Computed values

hcp gold, (0001)-oriented surface, 21.9 Å thick film by EAM (force field) -> surface energy 0.8 J/m²; vs observed: Au (fcc, Fm-3m): mean surface energy = 1.4 J/m² (solid surface tension)
BaSrTiRuO₆ (#99) by MACE-MPA-0 (machine-learned potential) (remark: doubtful: the cell and its end members may not have kept one structure) -> energy of mixing from Sr2TiRuO6 and Ba2TiRuO6 in the P4/mmm structure -2.680 meV/atom
Si₂GeSn (#156), (11-20)-oriented surface, slab thickness 8.2 Å, H-passivated by HSE06 hybrid DFT -> ionization energy 5.1 eV
CdZnSe₂ (#8), (010)-oriented surface, 8.3 Å thick film by DFT (PBEsol) -> calculated band gap 1.7 eV; vs observed: bulk CdZnSe2 (alloy, F-43m): band gap = 2.1 eV (experimental value quoted from Adachi's 2009 compilation)
HfZrTiN₃ (#44) by PET-MAD-S 1.6 (machine-learned potential) -> volume 11 Å³ per atom
zinc iron oxide (#141) by DFT (PBE) -> largest spin moment on one atom 3.786 μB; vs observed: ZnFe2O4 (Fd-3m): ordered moment = 3 μB (single crystal, for Fe, 6 K, single-crystal neutron diffraction)
W2SSe3 (P-6m2), neutral Se-on-S antisite, 36-atom cell, from the pure elements by DFT-LDA (remark: doubtful: it includes the strain energy of another functional's geometry) -> formation energy 0.8 eV
lithium iron arsenide, film with its surfaces parallel to the (100) planes, thickness ~8 Å, Cd replacing the outermost Li atoms by DFT-LDA -> work function 4.5 eV
AlBN2, (11-20) film, about 9 Å thick ({110} on the underlying cubic axes), with Sb for the outermost N by DFT (PBEsol) -> ionization energy 4.8 eV
In3AlP4 (P3m1), (11-20) surface, 6.1 Å film by HSE06@PBE -> ionization energy 6.0 eV
Ti₃Nb₃Bi₂ (#155), (10-10)-oriented surface, 6.5 Å thick film by DFT (PBEsol) -> work function 3.7 eV
LaYAl2O6 (R32), neutral Y-on-La antisite, 40-atom cell, from the pure elements by DFT (PBEsol) -> formation energy 0.0 eV
GeC₅ (#156), (11-20)-oriented surface, 8.3 Å thick film by rev-vdW-DF2 -> electron affinity 4.6 eV
R8 germanium, (11-20)-oriented surface, slab thickness 12.5 Å, H-passivated by DFT (PBE) -> ionization energy 4.4 eV
AgCuAl₂ (#10), neutral Ag-site vacancy (V_Ag), 32-site supercell, all Δμ = 0 relative to the elemental phases by DFT (PBE) -> formation energy 0.6 eV
Al₂AsP (#156) by DFT (PBE) -> lattice constant a 3.967 Å, lattice constant c 6.518 Å, density 2.988 g/cm³, mean distance to the nearest neighbour 2.414 Å, shortest distance between two atoms 2.396 Å